Within vdW-DF3-opt2, calcite-type FeBO3 (space group R-3c) is found to have a formation energy per atom of -1.95 eV per atom.
Experimentally, ZnSO4·7H2O (P212121) has a formation enthalpy of -735.6 kcal/mol for ZnSO4(H2O)7 (goslarite, 298 K). ZnSO4·7H2O (space group P212121) was studied in r2SCANh, where its formation energy per atom equals -1.19 eV per atom.
When ZnF2 (P42/mnm) is measured, the formation enthalpy is -764.4 kJ/mol (298 K, fluorine bomb calorimetry). rutile zinc fluoride (space group P42/mnm, No. 136) (structure relaxed at the r²SCAN level) was studied in RPA, where its formation energy per atom equals -2.57 eV per atom.
In the lab, Be2C (Fm-3m) shows a volume of 6.77 Å³/atom (diffraction). Within HSE06, antifluorite beryllium carbide is found to have a V/N of 6.7 A^3/atom.
Experiment gives CdCl2 (R-3m) a volume of 24.94 Å³/atom (diffraction). CdCl2 (space group R-3m) was studied in AM05 (remark: it relaxed far from the starting structure), where its V/N equals 40.8 A^3/atom.
As measured, MgTiO3 (R-3) has a refractive index of 2.19 (geikielite (hexagonal), mean index). Within HSE06+D3, geikielite (magnesium titanate) (space group R-3, No. 148) (remark: of the electrons alone, at long wavelengths) is found to have a RI of 2.03 and a birefringence δ of 0.233.
Experimentally, MnPS3 (C2/m) has an optical gap of 2.94 eV (with localised transitions between d levels at lower energies, at 5 K). Within PBE+U, manganese phosphorus trisulfide (space group C2/m, No. 12) is found to have a computed min. direct gap of 2.49 eV.
Measurements on AlTa4C3 (P63/mmc) find a highest zone-centre phonon of 685 cm⁻¹ (α, highest Raman-active mode, E1g, Raman spectroscopy). Within r2SCAN+D4, AlTa4C3 MAX phase (remark: without LO-TO splitting) is found to have a highest-frequency Γ mode without LO–TO splitting of 683 cm⁻¹.
In the lab, V2AlC (P63/mmc) shows a shear modulus of 116 GPa (polycrystal, ultrasonic speeds of sound), a Young's modulus of 283 GPa (211 MAX phase) and a Poisson's ratio of 0.2 (211 MAX phase). vanadium aluminum carbide MAX phase (space group P63/mmc, No. 194) was studied in PBE+D3, where its isotropic modulus of rigidity equals 144 GPa, its tensile modulus (isotropic) equals 344 GPa, its Poisson's ratio (polycrystalline average) equals 0.196, its elastic stiffness c11 equals 361 GPa, its elastic stiffness c12 equals 82.9 GPa and its elastic stiffness c13 equals 114 GPa.
Within r2SCANh, CuAl2-type dimanganese boride is found to have a Mn spin moment of 3.17 μ_B and a B spin moment of 0.00 μ_B.
Within optB88-vdW, Ag2Gd (space group I4/mmm, No. 139) (remark: in its own antiferromagnetic order) is found to have a net spin moment of 0.00 Bohr magnetons per atom.
Cr2K3P3S12 (space group P21/c, No. 14) was studied in r2SCAN, where its computed E_gap equals 2.19 eV.
In experiments on B6P (R-3m), the Debye temperature is 1160 K (boron carbide type, from elastic constants, sound velocities). Within vdW-DF-cx, boron subphosphide (space group R-3m, No. 166) is found to have a longitudinal wave velocity v_l of 13.2 km s⁻¹, a S-wave velocity V_S of 8.50 km s⁻¹ and a Debye temperature T_D of 1347 K.
Sn4As3 (space group R-3m, No. 166) was studied in vdW-DF2 (remark: the same as without the splitting, since it is a metal in vdW-DF2), where its top Γ-point phonon frequency ν_max with the long-range dipole-dipole (LO-TO) correction equals 154 cm⁻¹.
As measured, Sr2YTaO6 (P21/c) has an optical gap of 4.7 eV (at room temperature, from the onset of optical absorption). double perovskite strontium yttrium tantalate was studied in LDA, where its computed E_gap equals 3.90 eV.
Within HSEsol, lanthanum copper oxyselenide (space group P4/nmm, No. 129) is found to have a formation energy per atom of -2.25 eV per atom.
Experimentally, BaWO4 (I41/a) has a bulk modulus of 57 GPa. Within BLYP, scheelite-type barium tungstate (space group I41/a, No. 88) is found to have a bulk elastic modulus of 52 GPa.
CuHgSe2O6 (space group P21/c, No. 14) was studied in BLYP (remark: it relaxed far from the starting structure; in its own antiferromagnetic order), where its net spin moment equals 0.00 Bohr magnetons per atom.
Experimentally, ThS (Fm-3m) has a = 5.68 Å (rock-salt). Within PBE, thorium monosulfide (space group Fm-3m, No. 225) is found to have a lattice constant a of 5.716 Å.
Ni2ZrAl (space group Fm-3m) was studied in r2SCAN, where its formation energy per atom equals -0.61 eV per atom.
Within revPBE+D3, T′-neodymium cuprate (space group I4/mmm, No. 139) is found to have a formation energy per atom of -2.50 eV per atom.
Experiment gives Cs2Sb (Pnma) a volume of 46.27 Å³/atom (diffraction). Cs2Sb (space group Pnma, No. 62) was studied in r2SCAN+rVV10, where its V/N equals 47.2 A^3/atom.
In experiments on ZnTm2S4 (Pnma), the band gap is 3.6 eV (olivine type). Within r2SCAN0, olivine-type ZnTm2S4 (structure relaxed at the r²SCAN level) (remark: 4f levels left out) is found to have a computed E_gap of 4.32 eV.
Measurements on PbS (Fm-3m) find a refractive index of 4.1. B1 lead(II) sulfide was studied in RPBE (remark: of the electrons alone, at long wavelengths), where its RI equals 3.76 and its birefringence δ equals 0.000.
When MoSi2 (I4/mmm) is measured, a = 3.208, c = 7.9 Å (C11b (MoSi2 type)). Within PBEsol, alpha-MoSi2 (space group I4/mmm) is found to have a lattice constant a of 3.190 Å and a c of 7.820 Å.
Within r2SCAN, O3-LCO is found to have a top Γ-point phonon frequency ν_max with the long-range dipole-dipole (LO-TO) correction of 686 cm⁻¹.
Within CAM-B3LYP, BaKB5O9 (space group P21/c, No. 14) (structure relaxed at the r²SCAN level) is found to have a computed E_gap of 9.84 eV.
Within B3LYP, thorium sesquisulfide (space group Pnma, No. 62) is found to have a computed min. direct gap of 0.43 eV.
When SrO2 (I4/mmm) is measured, the formation enthalpy is -633.4 kJ/mol (298 K). strontium peroxide (space group I4/mmm, No. 139) was studied in r2SCAN, where its formation energy per atom equals -2.09 eV per atom.
Pb4B2O10S (space group P21/c, No. 14) was studied in r2SCAN+D3, where its formation energy per atom equals -1.83 eV per atom.
As measured, LaAl3 (P63/mmc) has a = 6.662, c = 4.609 Å (powder, X-ray diffraction). Ni3Sn-type lanthanum trialuminide (space group P63/mmc, No. 194) was studied in r2SCANh, where its lattice constant a equals 6.648 Å and its c equals 4.672 Å.
Experimentally, Cs2NaFeCl6 (Fm-3m) has a volume of 27.64 Å³/atom (300 K, diffraction). Within PBEsol, double perovskite cesium sodium iron chloride (space group Fm-3m, No. 225) is found to have a V/N of 27.0 A^3/atom.